Calculated properties

Compound & Symmetry & Case & measured & Method & Remark & Result \\
\hline
InS & Pbca & - & InS (Pnnm): volume = 23.29 Å³/atom (diffraction) & r2SCAN & - & volume 26 Å³ per atom \\
TlCa2Mo2ReO12 & C2/c & - & - & r2SCAN & - & mean surface energy of the equilibrium shape 0.21 J/m²; share of the equilibrium shape on its main form of face 63 %; flatness of the equilibrium shape 3.91; elongation of the equilibrium shape 1.09; formation energy of a 5 nm particle -2.334 eV per atom \\
Sr2CoRuO6 & C2/m & neutral missing O atom (VO), O-rich conditions & - & r2SCAN & - & formation energy 2.6 eV \\
PdHg2 & Cmmm & (010) surface & - & r²SCAN+rVV10 & - & work function 4.2 eV \\
Mg7Be15Ga2Te24 & P1 & - & - & HSEsol & - & formation energy -0.6 eV per atom \\
2H-LaBr2 & P63/mmc & - & - & HSE06 & - & calculated band gap 1.2 eV \\
NaAlGeTe4 & I-4 & - & - & a fit to the RPA's screening (on r²SCAN's bands) & - & inverse range of the screening 1.09 Å⁻¹ \\
ThSi2-type BaGe2 & I41/amd & elements: metals & - & r2SCAN & another defect is cheaper & energy of the cheapest swap of two unlike atoms 4.75 eV \\